Q: What does GGA-PBEsol give for Nb2CN (space group P-3m1) (-0.75% biaxial strain in the (10-10) plane)?
A: The calculated band gap E_g is 0.00 eV.

Q: What does GGA-PBEsol give for cubic Mo3Rh (space group Pm-3n)?
A: The calculated band gap E_g is 0.00 eV.

Q: What does GGA-PBEsol give for monoclinic Co4FePd (space group Cm)?
A: The net magnetization is 1.58 μB per atom.

Q: What does HSE give for Nb2Re7 (space group P-3m1)?
A: The DOS near E_F (about ±0.2 eV) is 0.590 states/eV per atom.

Q: What does r2SCAN+rVV10 give for triclinic Ag5Sn2 (space group P-1) (+1.6% (010) biaxial strain)?
A: The DOS near E_F (about ±0.2 eV) is 0.302 states/eV per atom.

Task: estimate the LDA result for C2H8ClNOGe (space group P-1).
Answer: calculated smallest direct gap 3.926 eV

Task: estimate the PBEsol+D3(BJ) result for trigonal C2GeSi (space group P3m1) (at 4 GPa).
Answer: calculated band gap E_g 1.58 eV

Q: What does GGA-PBEsol give for Au2MgGeS4 (space group Pmn21)?
A: The formation energy is -0.43 eV atom⁻¹.

Task: estimate the PET-OMat-S+D3(BJ) (machine-learned potential) result for rhombohedral CdSe2Zn (space group R3m).
Answer: incompressibility 55 GPa

Task: estimate the PBEsol+SOC result for PtNi3 (space group I4/mmm) (spins ferromagnetic).
Answer: net magnetization 0.53 μB per atom
Measurements on Ni0.75Pt0.25 (alloy) find a saturation moment per atom of 0.44 μB.

Q: What does GGA-PBEsol give for YSn3 (space group I4/mmm)?
A: The formation energy is -0.48 eV atom⁻¹.
Measurements on YSn3 (Pm-3m) find a formation enthalpy of -209.2 kJ/mol (calorimetry).

Task: estimate the r²SCAN result for tetragonal cadmium germanium arsenide (CdGeAs2) (space group I-42d) (same cell size and shape as CdGeP2).
Answer: mean nearest-neighbour distance 2.403 Å and mean distance between the arsenic site and the 4 closest atoms 2.449 Å